Relaxed structures from a DFT study of wurtzite CdS (P63mc) with Al on 6.25% of the Cd sites (1.2×10²¹ cm⁻³); periodic array of neutral dopants, at the undoped r2SCAN+rVV10 lattice

They can include metastable forms, forms that only their symmetry keeps from distorting, and reference structures, such as a clean host or a free molecule. Many lattices were held, and may come from another functional.

A doped cell (AlCd15S16), relaxed in r2SCAN on the undoped crystal's lattice:
{"group": "P3m1", "cell": {"a": 8.287, "c": 13.472}, "sites": [["Al", "1c", "2/3", "1/3", 0.4999], ["Cd", "1a", 0, 0, 0.2441], ["Cd", "1a", 0, 0, 0.7566], ["Cd", "1c", "2/3", "1/3", 0.0023], ["Cd", "3d", 0.0008, 0.5004, 0.2535], ["Cd", "3d", 0.1641, 0.3282, 0.4999], ["Cd", "3d", 0.1686, 0.3371, 0.9995], ["Cd", "3d", 0.5024, 0.0048, 0.7479], ["S", "1a", 0, 0, 0.0566], ["S", "1a", 0, 0, 0.5668], ["S", "1c", "2/3", "1/3", 0.3299], ["S", "1c", "2/3", "1/3", 0.8139], ["S", "3d", 0.1652, 0.3304, 0.3124], ["S", "3d", 0.1691, 0.3382, 0.8093], ["S", "3d", 0.5005, 0.001, 0.0654], ["S", "3d", 0.5146, 0.0292, 0.5548]]}
